When cubic NaMn7O12 is calculated with DFT (r2SCAN), the magnetic moment per atom is 1.30 μB/atom.
We ran DFT-LDA on Ni3 Sb2 Sn2 in #12 (uniaxially strained by +1.5% along [001]) and found that its atomic volume is 17.4 Å³/atom.
When CoNiSi4 in P4/mmm (-4.5% biaxial strain in the (001) plane) is calculated with DFT (PBEsol) (remark: without LO-TO splitting), the highest optical phonon frequency at Γ is 450 1/cm.
We ran DFT (PBE) on Al4 Mo1 Nb1 in #3 (P = 7.5 GPa) and found that its first-shell Mo bond distance (max.) is 3.101 Å and its change in cell volume is -5.081 %.
We ran LAK on Pb3S2Se in P-3m1 (remark: doubtful) and found that its hole conductivity effective mass (directional harmonic mean) is 0.170 m_e.
We ran DFT (r2SCAN) on Mo1 Nb1 P4 Ta2 in #156 (biaxially strained by +4.5% in the (0001) plane) and found that its density of electronic states g(E) within roughly 0.2 eV on either side of the Fermi level is 0.263 states/eV per atom, its strain energy is 55.93 meV/atom and its average in-plane stress (tensile positive) is 12.32 GPa.
We ran DFT (PBEsol) on O6 Pb4 Zr1 in #167 (constrained to the Ba4ZrO6 lattice) and found that its mean nearest-neighbour distance is 2.310 Å and its average distance from the Pb site to the atoms in its nearest-neighbour shell is 2.838 Å.
When HZO in #115 (biaxially strained by -2% in the (001) plane) is calculated with DFT (PBEsol), the strain energy is 17.34 meV/atom and the average in-plane stress (tensile positive) is -12.63 GPa.
We ran r²SCAN+rVV10 on calcite-type gallium borate and found that its ΔEf is -2.40 eV atom⁻¹.
When lutetium pyrosilicate in #227 (uniaxially strained by +0.5% along [110]) is calculated with HSE06@PBE, the calculated smallest valence-to-conduction band gap at the same k-point is 7.354 eV. In experiments on unstrained Lu2Si2O7 (C2/m), the optical gap is 7.15 eV (10 K, exciton peak in synchrotron VUV luminescence excitation).
When C2 Si1 Sn1 in #115 (biaxially strained by +2.4% in the (001) plane) is calculated with MACE-MPA-0 (machine-learned potential), the strain energy is 10.14 meV/atom and the average in-plane stress (tensile positive) is 5.013 GPa.
When Ga1 In1 S1 Se1 in #187 (P = 2 GPa) is calculated with r²SCAN0, the calculated bandgap is 2.51 eV.